TlSbTe₂ (#166) | r²SCAN+rVV10 | volume: 33.4 Å3/atom; vs observed: volume = 32.93 Å³/atom (diffraction)
ScTi₂Cu₂Si₃ (#63) | DFT (PBE) | volume: 14.9 Å3/atom
BaSiOS2 (P21) | HSE06 hybrid DFT | calculated minimum direct band gap: 4.69 eV
V₄HO₅ (#5) | r²SCAN+U | energy advantage of parallel spin alignment over the best alternative arrangement: -61 meV per magnetic atom
Ta2Ni9Zn (R-3m) | r2SCAN meta-GGA | crystallographic density Dx: 11.34 g cm⁻³ | cohesive energy per atom: 5.19 eV per atom | electronic DOS g(EF): 0.286 per eV per atom
NaPt2Be (P63/mmc) | r²SCAN+rVV10 | crystallographic density Dx: 11.34 g cm⁻³ | formation energy ΔEcp relative to the most competing phases: 380 meV per atom | cohesive energy per atom: 4.45 eV per atom | electronic DOS g(EF): 0.34 per eV per atom
TlMnScSe₃ (#160) | r2SCAN meta-GGA | E_f: -1.27 eV per atom
KB2H7 (P212121) | r2SCAN meta-GGA | crystallographic density Dx: 1.06 g cm⁻³ | cohesive energy per atom: 3.24 eV per atom
Na2Pb2Se3 (C2/c) | r²SCAN+rVV10 | E_f: -0.86 eV per atom
Mn₂Ni₃Sb₂ (#224) | r2SCAN meta-GGA | maximum local magnetic moment: 3.88 Bohr magnetons | saturation magnetisation μ_0M_s: 0.91 T | magnitude of the spin polarization at the Fermi level: 12 % | energy advantage of parallel spin alignment over the best alternative arrangement: 22 meV per magnetic atom
Sr₂IrH₅ (#107) | r²SCAN+rVV10 | net magnetic moment μ: 0.00 μB per atom
double perovskite LiLa₂RuO₆ | HSE06 hybrid DFT | net magnetic moment μ: 0.00 μB per atom
Ba₅Al₂Pb (#140), nonmagnetic calculation | r2SCAN meta-GGA | crystallographic density Dx: 4.53 g cm⁻³ | cohesive energy per atom: 2.88 eV per atom | electronic DOS g(EF): 1.507 per eV per atom
Co5F14 (P-1) | r²SCAN+U (remark: the magnetic order is undecided) | maximum local magnetic moment: 3.09 Bohr magnetons | saturation magnetisation μ_0M_s: 0.14 T | energy advantage of parallel spin alignment over the best alternative arrangement: -33 meV per magnetic atom
Cs₂RbYF₆ (#225) | r2SCAN meta-GGA | crystallographic density Dx: 4.09 g cm⁻³ | formation energy ΔEcp relative to the most competing phases: -2 meV per atom | cohesive energy per atom: 4.72 eV per atom
CoCl (#194) | HSE06 hybrid DFT | calculated minimum direct band gap: 1.75 eV
LiBa₂PuO₆ (#225) | r2SCAN meta-GGA | exothermicity of the CO₂ uptake reaction: 1.62 eV per molecule | first-step CO₂ uptake by mass: 8.5 %
CsFeO₂ (#15) | r²SCAN+U | E_f: -1.65 eV per atom
MgNiZn (Imma) | r2SCAN meta-GGA | calculated bandgap energy: 0.00 eV
CrPtAu (#99) | DFT (PBE) | crystallographic density Dx: 15.74 g cm⁻³ | formation energy ΔEcp relative to the most competing phases: 60 meV per atom | cohesive energy per atom: 4.40 eV per atom | electronic DOS g(EF): 0.65 per eV per atom
RbAgBrCl₂ (#87) | HSEsol | E_f: -1.07 eV per atom
Cr3CoB2 (Fmm2) | r2SCAN meta-GGA | maximum local magnetic moment: 0.75 Bohr magnetons | saturation magnetisation μ_0M_s: 0.00 T | magnitude of the spin polarization at the Fermi level: 0.0 % | energy advantage of parallel spin alignment over the best alternative arrangement: -2 meV per magnetic atom
Re₂Al(110) (#139) | r2SCAN meta-GGA | specific surface energy: 2.83 J m-2
Mn₆CoGe₆ (#191) | r2SCAN meta-GGA | crystallographic density Dx: 7.51 g cm⁻³ | formation energy ΔEcp relative to the most competing phases: 145 meV per atom | cohesive energy per atom: 3.67 eV per atom | electronic DOS g(EF): 0.47 per eV per atom